r2SCAN gives Co₄MnNb (space group F4̄3m, cubic) a reflectance at a wavelength of 450 nm of 55 %, a reflectance at a wavelength of 550 nm of 56 %, a reflectance at a wavelength of 633 nm of 60 % and a reflectance at a wavelength of 650 nm of 60 %. r2SCAN+rVV10 shifted to the HSE06 gap gives PdHg₂Rb₂Cl₈ (space group C2/m, monoclinic) a 589 nm refractive index for polarization 17° off the c-axis of 1.81, a refractive index at 589 nm for light polarized along b of 1.86 and a real part of the refractive index at 589 nm with the electric field 36° off the a axis of 2.04. r2SCAN gives Al₃Ga₄MgBa₂ (space group P4̄m2, tetragonal) a computed VBM–CBM gap of 0.00 eV. r2SCAN predicts that InMnNa₂Se₄ (space group P2/m, monoclinic) has a computed total gap width in the non-metallic spin channel of 1.16 eV. r2SCAN gives Al₉Co₃Nd₂ (space group Cmcm, orthorhombic) an elastic stiffness constant C11 of 234 GPa, an elastic stiffness constant C12 of 76.6 GPa, an elastic stiffness constant C13 of 48.5 GPa, an elastic stiffness constant C22 of 225 GPa, an elastic stiffness constant C23 of 71.7 GPa and an elastic stiffness constant C33 of 183 GPa. r2SCAN gives Sn₄Zn₃ScSr₂ (space group P4̄m2, tetragonal) an ε″ (interband, 3 eV) of 18 and an ε″ (interband, 5 eV) of 5.7. r2SCAN+rVV10 gives Na3Tb2ScTe6 (space group C2/m) an E_form of -1.51 eV/atom. r2SCAN shifted to the HSE06 gap predicts that Sc₂YK₃S₆ (space group C2/m, monoclinic) has a static index of refraction (electronic only) of 2.21, an electronic contribution to the dielectric constant of 4.89, an index of refraction at 589 nm of 2.33, a long-wavelength Δn of 0.124, a birefringence at 589 nm of 0.164 and an Abbe number of 13. r2SCAN+U predicts that Ag2NiF8 (space group P21/c) has an average spin moment ms per Ni site including the moments it induces of 2 μ_B. r2SCAN predicts that Zn₅NbZr₆ (space group Immm, orthorhombic) has a Zr–Zn nearest-neighbor distance of 2.86 Å and a Zr–Nb nearest-neighbor distance of 2.91 Å. r2SCAN+rVV10 gives CuRbCl₂ (space group R3̄m, rhombohedral) a Cu–Cl nearest-neighbor distance of 2.09 Å and a Rb–Cl nearest-neighbor distance of 3.25 Å. r2SCAN+rVV10 gives beta-oxalic acid (C₂H₂O₄) a volume per atom of 8.9 Å3/atom. In experiments on it, the volume is 9.65 Å³/atom (192 K, diffraction).